Simulation summary

- Ag2BiAsO6 in C2, No. 5: PET-OMat-S (machine-learned potential) (remark: without LO-TO splitting) highest zone-center phonon 591 cm⁻¹
- SnPb4SeTe4 in C2/m, No. 12: PET-OMat-S (machine-learned potential) formation energy -0.42 eV per atom
- Ba2ZnSeO6 in Fm-3m, -1.2% biaxial strain in the (001) plane: PBEsol (remark: without LO-TO splitting) highest zone-center phonon 625 cm⁻¹
- Cs2HOCl in P21/m: r2SCAN lowest optical phonon at the zone centre (negative if imaginary) 30.05 cm⁻¹, mean electronic relative permittivity 2.478, long-wavelength refractive index (mean over directions) 1.574
- LaPdZnGe2 in I-4m2, No. 119, (110)-plane biaxial strain: -2%: BEEF-vdW volume 19.6 Å³ per atom
- CN in Pnnm, No. 58, uniaxially strained by -0.5% along [010]: B3LYP theoretical band gap 5.77 eV
- SrMg2La in P4/mmm, No. 123: MACE-MPA-0 (machine-learned potential) shear modulus (Hill average) 15.94 GPa, Young's modulus (Hill average) 39.86 GPa, elastic constant C11 40.45 GPa, elastic constant C12 21.71 GPa, elastic constant C13 20.26 GPa, elastic constant C33 34.98 GPa
- MgAu2SiSe4 in I-42m, No. 121: r2SCAN lowest optical phonon at the zone centre (negative if imaginary) -39.41 cm⁻¹
- ScLu2AlO6 in C2/m, No. 12: PBEsol bulk modulus 184 GPa
- CaPd2Pt2Ag in Imm2: r2SCAN bulk modulus 142 GPa
- Zr3CdC in Pm-3m, No. 221: HSE06 density of states within about 0.2 eV of the Fermi level 0.415 states/eV per atom
- Sc3Pd2Ni in P4/mmm, -1% uniaxial strain along [110]: r2SCAN volume 17.1 Å³ per atom
- PbZrO3 in Cm, No. 8: PBEsol mean electronic relative permittivity 6.183, long-wavelength refractive index (mean over directions) 2.486; vs measured: PbZrO3 (Pbam): electronic permittivity 4.8, refractive index 2.16 (at 589 nm, least principal value)
- Zr2CdZn6 in P6/mmm: SCAN density of states within about 0.2 eV of the Fermi level 0.476 states/eV per atom
- Zr4PdPt in P4/mmm: r2SCAN+SOC density of states within about 0.2 eV of the Fermi level 0.561 states/eV per atom
- ordered Cd0.8Mg0.2S in I-4m2, No. 119: LDA theoretical smallest direct gap 1.193 eV
- Li2MgCdN2 in R3m, No. 160: PBEsol lowest optical phonon at the zone centre (negative if imaginary) 160.5 cm⁻¹, mean lattice thermal conductivity at 300 K 3.745 W/(m K), lattice thermal conductivity across the c axis at 300 K 3.662 W/(m K), lattice thermal conductivity along the c axis at 300 K 3.912 W/(m K), mean lattice thermal conductivity at 300 K with a single isotope of each element 3.852 W/(m K)
- Sc3Pd2Au in P4/mmm: r2SCAN+rVV10 density of states within about 0.2 eV of the Fermi level 0.642 states/eV per atom
- ZrNiCu in I4mm, on the lattice of TiNiCu: r2SCAN (remark: without LO-TO splitting) highest zone-center phonon 300 cm⁻¹
- Rb2PdAsP in P21/m, No. 11, (001)-plane biaxial strain: -1.2%: r2SCAN lattice constant a 6.607 Å, lattice constant b 6.044 Å, lattice constant c 8.059 Å, density 4.297 g/cm³, mean distance to the nearest neighbour 2.778 Å, shortest distance from P to its first shell of neighbours 2.289 Å
- scheelite LaNbO4, (001)-plane biaxial strain: -0.8%: r2SCAN volume 14.0 Å³ per atom; vs measured: unstrained LaNbO4 (C2/c): volume 13.85 Å³/atom (diffraction)
- GaBr in C2/m, No. 12: r2SCAN+D3(BJ) lowest optical phonon at the zone centre (negative if imaginary) 36.84 cm⁻¹
- Cd2Ge2AsP2Sb in C2: PET-OMat-S (machine-learned potential) formation energy -0.04 eV per atom
- HgZn4SeTe4 in Cm, No. 8, +1.5% biaxial strain parallel to (001), zero out-of-plane strain: Stillinger-Weber (force field) (remark: without LO-TO splitting) highest zone-center phonon 295 cm⁻¹